Computed values

formula & symmetry & system & functional & volume per atom [Å^3/atom] & experiment \\
\hline
B$_2$NP & Cm & (001)-plane biaxial strain: +1.5% & GFN1-xTB (tight binding) & 9.1 & - \\
TaSi$_2$ & I4/mmm & - & DFT-PBE & 14.7 & TaSi2 (P6422): volume = 14.47 Å³/atom (diffraction) \\